{"formula": "zinc-blende CSi", "case": "uniaxial strain ∥ [110]: +2.4%", "xc": "MACE-MPA-0 (machine-learned potential)", "volume [Å³ per atom]": 10.7, "experiment": "unstrained CSi (F-43m): volume 10.35 Å³/atom (diffraction)"}
{"formula": "ordered W0.5Mo0.5Se0.5STe0.5", "case": "2D form, uniaxial Δa/a0 = -0.8%, with a the shortest lattice vector", "xc": "DFT-PBE", "remark": "doubtful", "VBM depth below vacuum [eV]": 5.80}
{"formula": "ordered HgS0.8Se0.2", "sg": "I-4m2, No. 119", "xc": "Stillinger-Weber (force field)", "volume [Å³ per atom]": 25.7}
{"formula": "CdZn3S3Te", "sg": "P3m1", "xc": "DFT-r2SCAN", "calculated minimum direct band gap [eV]": 0.687}
{"formula": "O5V2", "sg": "I4/mmm, No. 139", "case": "keeping the Ta2O5 lattice", "xc": "DFT-PBE", "DOS near EF (about ±0.2 eV) [states/eV per atom]": 0.378, "max. atomic spin moment ms [μ_B]": 0.204}
{"formula": "Ca2LiO6Os", "sg": "Fm-3m, No. 225", "xc": "MACE-MPA-0 (machine-learned potential)", "lowest optical phonon frequency at Γ (imaginary shown as negative) [cm⁻¹]": -199.5}
{"formula": "NiOS", "sg": "R3m, No. 160", "xc": "PBE+D3(BJ)", "cell parameter a [Å]": 3.072, "ρ [g/cm³]": 4.518, "mean NN distance [Å]": 2.053}
{"formula": "AgCl4Cs2Li", "sg": "P4mm, No. 99", "xc": "DFT-PBEsol", "formation energy from the elements [eV atom⁻¹]": -1.61}